According to DFT-PBE, Lu2CdS4 (Fd-3m) (remark: doubtful) has a calculated E_g of 1.22 eV. In the lab, it shows a band gap of 2.5 eV (powder, 300 K, optical).
At the DFT-PBE level, TaVN₂ (Amm2) (-0.8% (001) biaxial strain) shows a V/N of 9.8 A^3/atom.
According to GFN1-xTB (tight binding), AlB₅As₆ (Amm2) has a frequency of the lowest Γ-point optical mode (negative values denote imaginary frequencies) of -265.6 cm^-1.
At the PET-MAD-S 1.6+D3(BJ) (machine-learned potential) level, Si₃As₄ (P31c) (-1.2% (0001) biaxial strain) shows a frequency of the lowest Γ-point optical mode (negative values denote imaginary frequencies) of 58.81 cm^-1.
According to DFT-PBEsol, Li2CdPb (Fm-3m) (remark: doubtful) has a mean Fermi velocity ⟨v_F⟩ of 10.60 10⁵ m/s.
According to rev-vdW-DF2, ordered MoS₀.₅Te₁.₅ (P3m1) has a V/N of 23.2 A^3/atom.
At the SCAN level, a sheet of HfPtSe2Te2 (remark: doubtful: it includes the strain energy of another functional's geometry) shows an E_f of -0.80 eV atom⁻¹.
According to DFT-PBEsol, MgCdAl₄O₈ (F4̄3m) has a Poisson's ratio (Hill) of 0.313, a longitudinal wave speed c_L in a polycrystal of 8.238 km s⁻¹, a v_t (polycrystal) of 4.297 km s⁻¹ and a Debye characteristic temperature from elastic data of 662.9 K.